Simulation summary

r²SCAN predicts that Ca3ScGe4 (Pmm2, no. 25) has a highest magnetic moment on any atom of 0.21 μB, a J_s of 0.00 T, a modulus of the electron spin polarization P(E_F) of 0.0 % and an energy of the lowest non-ferromagnetic order relative to the ferromagnetic state of -4.6 meV per magnetic atom.
r2SCAN+rVV10 gives LaMgNi4 (F-43m) a highest magnetic moment on any atom of 0.24 μB, a J_s of 0.10 T, a modulus of the electron spin polarization P(E_F) of 59 % and an energy of the lowest non-ferromagnetic order relative to the ferromagnetic state of 3 meV per magnetic atom.
r²SCAN predicts that Ta2Ni3Si (P63/mmc, no. 194) has a highest magnetic moment on any atom of 0.57 μB, a J_s of 0.44 T and a modulus of the electron spin polarization P(E_F) of 5 %.
r²SCAN gives V7Fe14Ga3Ge4 (Immm, no. 71) a highest magnetic moment on any atom of 1.95 μB, a J_s of 0.00 T and a modulus of the electron spin polarization P(E_F) of 0.0 %.
r²SCAN predicts that Ni7B2 (C2/c, no. 15) (remark: the magnetic order is undecided) has a highest magnetic moment on any atom of 0.42 μB, a J_s of 0.08 T, a modulus of the electron spin polarization P(E_F) of 21 % and an energy of the lowest non-ferromagnetic order relative to the ferromagnetic state of -3 meV per magnetic atom.
r²SCAN gives VRhSb (Pnma, no. 62) a highest magnetic moment on any atom of 2.31 μB, a J_s of 0.00 T and an energy of the lowest non-ferromagnetic order relative to the ferromagnetic state of -166.7 meV per magnetic atom.
r²SCAN predicts that ThFe2Si2 (I4/mmm, no. 139) has a highest magnetic moment on any atom of 2.31 μB, a J_s of 0.00 T, a modulus of the electron spin polarization P(E_F) of 0.0 % and an energy of the lowest non-ferromagnetic order relative to the ferromagnetic state of -43 meV per magnetic atom.
r²SCAN predicts that Mo3As4 (C2/m, no. 12) has a highest magnetic moment on any atom of 0.81 μB, a J_s of 0.00 T, a modulus of the electron spin polarization P(E_F) of 0.0 % and an energy of the lowest non-ferromagnetic order relative to the ferromagnetic state of -26 meV per magnetic atom.
r²SCAN gives NbVC2 (R-3m, no. 166) (remark: the magnetic order is undecided) a highest magnetic moment on any atom of 0.35 μB, a J_s of 0.00 T, a modulus of the electron spin polarization P(E_F) of 0.0 % and an energy of the lowest non-ferromagnetic order relative to the ferromagnetic state of -1 meV per magnetic atom.
r²SCAN gives Ba3Al3Si (Imm2, no. 44) a highest magnetic moment on any atom of 0.09 μB, a J_s of 0.04 T, a modulus of the electron spin polarization P(E_F) of 9 % and an energy of the lowest non-ferromagnetic order relative to the ferromagnetic state of 9 meV per magnetic atom.
r²SCAN predicts that Pd4Zn (I4/m, no. 87) (remark: the magnetic order is undecided) has a highest magnetic moment on any atom of 0.11 μB, a J_s of 0.07 T, a modulus of the electron spin polarization P(E_F) of 45 % and an energy of the lowest non-ferromagnetic order relative to the ferromagnetic state of 2 meV per magnetic atom.
r²SCAN predicts that WPd2Pt2 (R-3m, no. 166) (remark: the magnetic order is undecided) has a highest magnetic moment on any atom of 0.38 μB, a J_s of 0.08 T, a modulus of the electron spin polarization P(E_F) of 26 % and an energy of the lowest non-ferromagnetic order relative to the ferromagnetic state of 0.0 meV per magnetic atom.
r²SCAN gives AgNiF4 (Cmmm, no. 65) a highest magnetic moment on any atom of 1.39 μB, a J_s of 0.15 T, a modulus of the electron spin polarization P(E_F) of 100 % and an energy of the lowest non-ferromagnetic order relative to the ferromagnetic state of 58 meV per magnetic atom.
r2SCAN+rVV10 gives CaYbNi4 (F-43m, no. 216) a highest magnetic moment on any atom of 0.27 μB, a J_s of 0.14 T, a modulus of the electron spin polarization P(E_F) of 41 % and an energy of the lowest non-ferromagnetic order relative to the ferromagnetic state of 4 meV per magnetic atom.
r²SCAN gives VMn2CoSb2 (P-4m2) a highest magnetic moment on any atom of 3.81 μB, a J_s of 0.00 T and a modulus of the electron spin polarization P(E_F) of 0.0 %.
r²SCAN gives ScCo4B4 (I41/acd, no. 142) a highest magnetic moment on any atom of 0.72 μB, a J_s of 0.39 T, a modulus of the electron spin polarization P(E_F) of 73 % and an energy of the lowest non-ferromagnetic order relative to the ferromagnetic state of 16 meV per magnetic atom.
r²SCAN predicts that NiTa3S6 (P6322, no. 182) has a highest magnetic moment on any atom of 1.19 μB, a J_s of 0.00 T, a modulus of the electron spin polarization P(E_F) of 0.0 % and an energy of the lowest non-ferromagnetic order relative to the ferromagnetic state of -14 meV per magnetic atom.
r²SCAN predicts that RaNpN2 (R-3m, no. 166) has a highest magnetic moment on any atom of 2.41 μB, a J_s of 0.00 T, a modulus of the electron spin polarization P(E_F) of 0.0 % and an energy of the lowest non-ferromagnetic order relative to the ferromagnetic state of -10 meV per magnetic atom.
r²SCAN gives HgPt7O16 (C2/m) (remark: the magnetic order is undecided) a highest magnetic moment on any atom of 0.17 μB, a J_s of 0.07 T, a modulus of the electron spin polarization P(E_F) of 4 % and an energy of the lowest non-ferromagnetic order relative to the ferromagnetic state of 1 meV per magnetic atom.
r²SCAN predicts that PaTe (R-3m) has a highest magnetic moment on any atom of 1.58 μB, a J_s of 0.00 T, a modulus of the electron spin polarization P(E_F) of 0.0 % and an energy of the lowest non-ferromagnetic order relative to the ferromagnetic state of -87 meV per magnetic atom.
PBEsol gives LaCoSi (P4/nmm) (remark: the magnetic order is undecided) a highest magnetic moment on any atom of 0.34 μB, a J_s of 0.06 T, a modulus of the electron spin polarization P(E_F) of 46 % and an energy of the lowest non-ferromagnetic order relative to the ferromagnetic state of 0.0 meV per magnetic atom.
r2SCAN+rVV10 gives Heusler YbPd2Pb (remark: the magnetic order is undecided) a highest magnetic moment on any atom of 0.39 μB, a J_s of 0.06 T, a modulus of the electron spin polarization P(E_F) of 71 % and an energy of the lowest non-ferromagnetic order relative to the ferromagnetic state of 2 meV per magnetic atom.
When Co2FeSi (Fm-3m) is measured, the ordered moment is 2.6 μB (L2_1 full Heusler, for Fe, 300 K, XMCD at L2) and the saturation magnetisation is 1.508 T (L21). r²SCAN predicts that Co2FeSi (Fm-3m, no. 225) has a highest magnetic moment on any atom of 3.10 μB, a J_s of 1.59 T and a modulus of the electron spin polarization P(E_F) of 70 %.
r²SCAN gives VCr (Pm-3m) a highest magnetic moment on any atom of 1.69 μB, a J_s of 0.33 T and a modulus of the electron spin polarization P(E_F) of 66 %.